DFT results

formula; space group; case; method; result; expt.
In4Ga2AlP7; R3m; +1% uniaxial strain along [1-100]; PBEsol; volume per atom 23 Å^3/atom; -
Ca₂In; P-62m, No. 189; on the lattice of Sr2In; HSE12; incompressibility 12 GPa; -
Pt₃Fe₄; R3, No. 146; -; HSE06; magnetic moment 2.0 μB per atom; -
red lead; Pbam, No. 55; -0.5% biaxial strain in the (001) plane; HSE06; volume per atom 17 Å^3/atom; unstrained Pb3O4 (P42/mbc): volume = 18.20 Å³/atom (293 K, diffraction)
NbLi₇; Fm-3m, No. 225; -; WC; volume per atom 18 Å^3/atom; -
K2HgSiTe4; I-42m; -; PET-MAD-S 1.6 (machine-learned potential); "G_H 10.79 GPa; Hill Young's modulus E_H 27.21 GPa; elastic stiffness c11 30.24 GPa; elastic stiffness c12 13.27 GPa; elastic stiffness c13 7.68 GPa; elastic stiffness c33 55.91 GPa"; -
Mo2Pt2S5Te3; P3m1; -; r2SCAN; density of states N(E) averaged over approximately E_F ± 0.4 eV 0.424 states/eV per atom; -
GeSi7; R-3m; -; vdW-DF3-opt2; volume per atom 22 Å^3/atom; -
Ni8B3C; P422; +2.4% biaxial strain in the (110) plane, other dimensions held; HSE06; calculated band gap 0.0 eV; -
W₂MoSe₄Te₂; P-6m2, No. 187; -; rev-vdW-DF2; volume per atom 23 Å^3/atom; -
Cu₂HgGeSe₃Te; Cm, No. 8; -; r2SCAN; "unit-cell parameter a 8.357 angstrom; lattice parameter b 8.326 angstrom; unit cell dimension c 6.983 angstrom; ρ 6.465 g cm⁻³; mean nearest-neighbour distance 2.467 angstrom"; -
In₅GaP₅As; Pmm2, No. 25; -; r2SCAN; volume per atom 25 Å^3/atom; -
scheelite-type LuVO4; I41/a; -; DD-RSH-CAM; calculated band gap 5.5 eV; LuVO4 (I41/amd): band gap = 3.8 eV (single crystal)
Zn₄Cd₆SeSTe₈; P1, No. 1; +0.5% biaxial strain in the (001) plane; r2SCAN; "directional harmonic mean hole mass ⟨1/m_h*⟩⁻¹ 0.235 m0; ΔE vs. the undeformed cell 0.230 meV/atom; average in-plane stress (tensile positive) 0.315 GPa"; -
In₅Ga₃N₈; C2/m, No. 12; -; HSE12; volume per atom 11 Å^3/atom; -
Al₄SnSiTe₂; I-4, No. 82; +2% biaxial strain in the (001) plane; HSE06; volume per atom 29 Å^3/atom; -
TaTiSi₄; P2/c, No. 13; +1.5% biaxial strain in the (100) plane, other dimensions held; HSE06; "density of states N(E) averaged over approximately E_F ± 0.4 eV 0.236 states/eV per atom; ΔE vs. the undeformed cell 8.176 meV/atom; average in-plane stress (tensile positive) 5.957 GPa"; -
Cs2YScSe4; P-3m1; -; r2SCAN; ΔH_f -1.9 eV/atom; -
Ag₂GeS₂Te; Cmc2₁, No. 36; -; LDA; directional harmonic mean hole mass ⟨1/m_h*⟩⁻¹ 0.118 m0; -
Ba6Au3Sb2As; C2/m; C2/m order; r2SCAN; m_e* 0.18 m0; -
Co4PtNi5; C2/m; -; BEEF-vdW; "density of states N(E) averaged over approximately E_F ± 0.2 eV 1.088 states/eV per atom; spin polarisation near the Fermi level -72.59 %; maximum atom-resolved spin moment 1.725 μB"; -
Mg₂Hg₃Te₅; I-4m2, No. 119; -; HSE06; "unit-cell parameter a 4.626 angstrom; unit cell dimension c 32.41 angstrom; ρ 6.168 g cm⁻³; mean nearest-neighbour distance 2.814 angstrom; shortest Te–X distance (X in the first shell) 2.797 angstrom; first-shell Te bond distance (max.) 2.846 angstrom"; -
TiNi₂Al; P4/mmm, No. 123; -; r2SCAN; volume per atom 13 Å^3/atom; -
HfTiGe₂O₈; Imm2, No. 44; -; PBEsol; calculated minimum direct band gap 1.556 eV; -
Na₂SiSe₃; P2₁/c, No. 14; on the lattice of Ag2SiSe3; r2SCAN; calculated band gap 2.6 eV; -
lead titanate; Amm2, No. 38; -; r2SCAN; m_e* 0.90 m0; -
Sc₃Sn; Pm-3m, No. 221; -; PET-OMat-S (machine-learned potential); volume per atom 23 Å^3/atom; -
Ag₂CuSiO₄; I-4, No. 82; -; BEEF-vdW; "density of states N(E) averaged over approximately E_F ± 0.2 eV 0.655 states/eV per atom; spin polarisation near the Fermi level -88.89 %; maximum atom-resolved spin moment 0.522 μB"; -
Ba₂AlGaSn₂H₂; P3m1, No. 156; +2.25% uniaxial strain along [0001], other dimensions held; PET-OMAD-S (machine-learned potential); "ΔE vs. the undeformed cell 1.615 meV/atom; axial stress under uniaxial loading (tensile positive) 0.970 GPa"; -
AgH₂OCl; Pmma, No. 51; -; MACE-MPA-0+D3(BJ) (machine-learned potential); "G_H 4.26 GPa; Hill Young's modulus E_H 12.29 GPa; Poisson's ratio (Voigt–Reuss–Hill average) 0.442; longitudinal sound velocity v_l (polycrystalline) 3.272 km/s; S-wave velocity of the polycrystalline material 1.053 km/s; θ_D from elastic constants 148.3 K"; -
Ca₃HfMn₂O₉; P-3m1, No. 164; on the lattice of Sr3HfMn2O9; HSE06; calculated band gap 3.2 eV; -
PtCo2; Fd-3m; -; PBEsol; magnetic moment 1.3 μB per atom; -